{"formula": "HfSc3N4", "sg": "Pm-3m", "case": "+1.5% uniaxial strain along [001]", "xc": "MACE-MPA-0 (machine-learned potential)", "remark": "without LO-TO splitting", "highest phonon wavenumber at q = 0 (without LO–TO splitting) [cm^-1]": 504}
{"formula": "MgZnSSe", "sg": "P3m1", "xc": "PBEsol", "remark": "without LO-TO splitting", "highest phonon wavenumber at q = 0 (without LO–TO splitting) [cm^-1]": 345}
{"formula": "rhombohedral ScInO₃", "sg": "R32, No. 155", "xc": "PBE", "remark": "without LO-TO splitting", "highest phonon wavenumber at q = 0 (without LO–TO splitting) [cm^-1]": 592}
{"formula": "tetragonal PbSrTi₂O₆", "sg": "P4mm, No. 99", "xc": "PBE", "remark": "without LO-TO splitting", "highest phonon wavenumber at q = 0 (without LO–TO splitting) [cm^-1]": 773}
{"formula": "orthorhombic AsNbO₄", "sg": "Cmmm, No. 65", "xc": "PBEsol", "remark": "without LO-TO splitting", "highest phonon wavenumber at q = 0 (without LO–TO splitting) [cm^-1]": 689}
{"formula": "NbP", "sg": "I41md", "case": "+1% biaxial strain in the (001) plane", "xc": "PBEsol", "remark": "without LO-TO splitting", "highest phonon wavenumber at q = 0 (without LO–TO splitting) [cm^-1]": 388, "lab value": "unstrained NbP (non-centrosymmetric body-centred tetragonal (NbAs type), I41md): highest zone-centre phonon 389.2 cm⁻¹ (single crystal, 300 K, polarized micro-Raman)"}
{"formula": "trigonal Ru₃Co₂Ni", "sg": "P3̄m1, No. 164", "xc": "SevenNet-0 (machine-learned potential)", "remark": "without LO-TO splitting", "highest phonon wavenumber at q = 0 (without LO–TO splitting) [cm^-1]": 234}
{"formula": "2H-SiC", "sg": "P63mc", "xc": "r2SCAN", "remark": "without LO-TO splitting", "highest phonon wavenumber at q = 0 (without LO–TO splitting) [cm^-1]": 847, "lab value": "SiC (3C (zinc blende), F-43m): highest zone-centre phonon 797.5 cm⁻¹ (292 K, FTIR reflectance)"}